First-principles data

## Si2 Sn3 (R3m), +0.8% uniaxial strain along [11-20]
N12 results
volume per atom: 28.3 Å3/atom

## B19 TiPt (Pmma), +3% uniaxial strain along [010]
MACE-MPA-0 (machine-learned potential) results
volume per atom: 15.8 Å3/atom
expt.: unstrained TiPt (Pm-3m): volume 16.26 Å³/atom (diffraction)

## Pd9Ni2Au (P4/mmm), at 3 GPa
GGA-PBEsol results
volume per atom: 13.9 Å3/atom

## Al1 Au2 Ca2 Ga3 (Cm), at 8 GPa
r2SCAN meta-GGA results
volume per atom: 18.0 Å3/atom

## RuZn2Cu4 (R3m)
PET-OMat-S (machine-learned potential) results
volume per atom: 12.9 Å3/atom

## As1 H4 O8 P1 Tl2 (C2)
GGA-PBEsol results
volume per atom: 13.4 Å3/atom

## Ge3 Si1 (C2/m)
Tersoff (force field) results
volume per atom: 21.9 Å3/atom

## Mo2 Se6 Ti1 (C2/m)
r²SCAN+rVV10 results
volume per atom: 21.6 Å3/atom

## Sn6GeC5 (P3m1)
PET-OMat-S (machine-learned potential) results
volume per atom: 19.0 Å3/atom

## Co5 Ir1 (P4/mmm)
OFR2 results
volume per atom: 11.1 Å3/atom

## Ru8 V1 (I4/mmm)
GFN1-xTB (tight binding) results
volume per atom: 13.4 Å3/atom

## C12H8AuN5O3 (C2), -0.75% biaxial strain in the (001) plane
rVV10 results
volume per atom: 11.2 Å3/atom